Simulation summary

Within DFT (LDA), lanthanum copper oxide (LaCuO3) (Pm-3m) (P = 16 GPa) is found to have a volume per atom of 10.3 Å^3/atom. As measured, LaCuO3 (P4/mmm) at ambient pressure has a volume of 11.59 Å³/atom (diffraction).